Crystal, Space group, Case, Theory, Remark, Result, expt.
K2PdBr4, P4/mmm, -, DFT-PBEsol, -, formation energy -1.29 eV/atom, "formation enthalpy -938.1 kJ/mol (298.15 K, National Bureau of Standards selected thermochemical value)"
carbon (C), R-3m, "(0001) biaxial strain, ε = -0.8%", rev-vdW-DF2, -, calculated band gap 0.00 eV, unstrained C (phase not stated): band gap 5.48 eV (extrapolated to 0 K)
Ir2B3, C2/m, +1.5% uniaxial strain along [001], DFT-r2SCAN, -, longest distance from B to its first shell of neighbours 2.249 Å; mean transverse strain -0.595 %, -
TlPbI₂Br, P4/mmm, -, DFT-PBEsol, -, lattice constant a 6.215 Å; lattice constant c 5.762 Å; density 5.560 g/cm³; mean distance to the nearest neighbour 3.243 Å; shortest distance from I to its first shell of neighbours 3.107 Å; longest distance from I to its first shell of neighbours 3.107 Å, -
1T-SnSSe, -, -, DFT (LDA), -, calculated smallest direct gap 1.023 eV, -
BiFe₂AlO₆, R3, -, revPBE, -, hole mass (harmonic mean over directions) 1.462 m_e; largest spin moment on one atom 3.849 μB, -
BaSrHfTiO₆, P4/nmm, "-2.25% biaxial strain parallel to (001), zero out-of-plane strain", DFT-PBEsol, -, "energy relative to the unstrained cell 20.32 meV/atom; mean in-plane stress, positive in tension -11.27 GPa", -
InGaSe₂, R3m, -, PBE+D3(BJ), -, formation energy -0.49 eV/atom, -
Nb₃AsP₂, C2, -, PET-OMAD-S (machine-learned potential), without LO-TO splitting, highest zone-center phonon frequency 379 cm-1, -
ZnAl2Se4, I-4, -, DFT (LDA), -, volume 22.9 Å³/atom, volume 23.58 Å³/atom (diffraction)
NbSn₂O₆, P-3m1, -, DFT-PBE, -, density of states within about 0.2 eV of the Fermi level 0.332 states/eV per atom, -
SrPbHf₂O₆, Amm2, -, DFT-PBE, -, mean electron effective mass 0.74 m_e, -
RuCu₂, Fm-3m, -, DFT-PBE, -, largest spin moment on one atom 1.319 μB, -
Cd6S5Se, P3m1, -, DFT-PBEsol, -, mean electron effective mass 0.10 m_e, -
4H-silicon carbide, -, "-4.5% biaxial strain parallel to (0001), zero out-of-plane strain", DFT-PBEsol, without LO-TO splitting, highest zone-center phonon frequency 978 cm-1, "unstrained SiC (3-layer polytype, F-43m): highest zone-centre phonon 795 cm⁻¹ (Raman)"
Sn₄Pb₄C₅Ge₃, P3m1, -, DFT-r2SCAN, doubtful: it includes the strain energy of another functional's geometry, formation energy 0.94 eV/atom, -
Ta₃WC₄, C2/m, C2/m atomic arrangement with 46% mixed pairs, r2SCAN+rVV10, -, density of states within about 0.4 eV of the Fermi level 0.250 states/eV per atom, -
Li₂AgIn, F-43m, -, DFT-PBEsol, -, density of states within about 0.2 eV of the Fermi level 0.317 states/eV per atom; mean Fermi velocity 10.38 10⁵ m/s, -
molybdenum ditelluride (MoTe₂), -, ultrathin sheet, DFT-PBE, -, calculated smallest direct gap 1.083 eV, -
MgAl, P2/m, -0.5% uniaxial strain along [001], DFT-PBEsol, -, volume 19.2 Å³/atom, -
SnSi₄C₅, R3m, "(10-10) biaxial strain, ε = -1%", DFT (LDA), -, lattice constant c 38.56 Å; density 4.367 g/cm³; mean distance to the nearest neighbour 1.877 Å; shortest distance from Sn to its first shell of neighbours 2.032 Å; longest distance from Sn to its first shell of neighbours 2.155 Å; strain normal to the (10-10) plane 0.427 %, -
TiTaNbCo9, P4mm, +1.6% biaxial strain in the (001) plane, DFT-PBEsol, -, strain normal to the (001) plane -1.581 %, -
Zn2SnGeO6, R3, -, SevenNet-0 (machine-learned potential), without LO-TO splitting, highest zone-center phonon frequency 607 cm-1, -
alpha-magnesium dichloride, R-3m, "(0001) biaxial strain, ε = +2%", PBE+D3(BJ), -, lowest optical phonon at the zone centre (negative if imaginary) 154.2 cm⁻¹; mean electronic relative permittivity 2.844, -